Simulation summary

At the PBEsol level, silver on the nickel site (5-fold site) in orthorhombic Sr₂CuNi₃Sb₄ (strontium copper nickel antimonide) (C222) (1/9 substitution) shows a length of lattice vector a of 6.351 Å, a b-axis length of 6.368 Å, a length of lattice vector c of 10.32 Å, an average bond length at the dopant site (5 nearest neighbors) of 2.785 Å and a ΔV/V (per-atom volumes) of 2.217 %.
At the PBEsol level, Ni substituting for Au in CeAu4Zn2 (I4/mmm) (1 in 16) shows a length of lattice vector a of 6.857 Å, a length of lattice vector c of 5.266 Å, an average bond length at the dopant site (11 nearest neighbors) of 2.802 Å and a ΔV/V (per-atom volumes) of -1.573 %.
At the r2SCAN level, tetragonal intermetallic Zr₅Ni₄Al (P4/m) shows a length of lattice vector a of 7.161 Å and a length of lattice vector c of 3.315 Å.
At the r2SCAN level, tetragonal Ba₃SiO₅ (I4/mcm) shows a length of lattice vector a of 7.298 Å and a length of lattice vector c of 11.27 Å. Experimentally, it has a = 7.302, c = 11.218 Å (diffraction).
According to r2SCAN, trigonal intermetallic AgCu₂ (P3̄m1) has a length of lattice vector a of 2.720 Å and a length of lattice vector c of 6.377 Å.
According to r2SCAN, sulfur on the phosphorus site (next to 4 Nb and 2 Ta) in monoclinic TaNbP₂ (tantalum niobium phosphide) (Pc) (x_S = 6.25%) has a length of lattice vector a of 4.708 Å, a b-axis length of 9.417 Å, a length of lattice vector c of 6.176 Å, an average bond length at the dopant site (6 nearest neighbors) of 2.539 Å and a ΔV/V (per-atom volumes) of -0.218 %.
According to r2SCAN, cubic intermetallic Mn₂IrAl (F4̄3m) has a length of lattice vector a of 6.108 Å, a density of 9.594 g cm⁻³, a mean nearest-neighbour distance of 2.645 Å and a min. internuclear distance of 2.645 Å.
At the r2SCAN level, C substituting for O (site 2 of 4) in α-Cu3V2O8 (P-1) (1 in 16) shows a length of lattice vector a of 5.306 Å, a b-axis length of 5.321 Å, a length of lattice vector c of 6.758 Å, an average bond length at the dopant site (3 nearest neighbors) of 1.742 Å and a ΔV/V (per-atom volumes) of 5.975 %.
According to r2SCAN, lead on the antimony site in a sheet of GeSbTe₃ (1/8 substitution) has a length of lattice vector a of 4.147 Å, a b-axis length of 7.064 Å, a z_max − z_min of the atomic positions of 7.399 Å, an average bond length at the dopant site (6 nearest neighbors) of 3.154 Å and a relative change in area per atom of 0.288 %.
At the r2SCAN level, monoclinic Sc₂RuGeSi (C2/m) shows a length of lattice vector a of 10.11 Å, a b-axis length of 4.068 Å, a length of lattice vector c of 9.607 Å, a density of 5.544 g cm⁻³, a mean nearest-neighbour distance of 2.557 Å and a conventional unit-cell parameter β of 117.9 degrees.
According to r2SCAN, tetragonal AuCu₂GaS₄ (gold copper gallium sulfide) (I4̄2m) has a length of lattice vector a of 5.406 Å and a length of lattice vector c of 10.47 Å.
At the PBEsol level, a thin film exposing the (010) face of intermetallic ScHfAu₄ (film thickness ca. 9 Å, Miller indices {100} referred to the underlying tetragonal lattice) shows a length of lattice vector a of 7.040 Å, a b-axis length of 9.337 Å, a mean nearest-neighbour distance of 2.766 Å and a z_max − z_min of the atomic positions of 6.935 Å.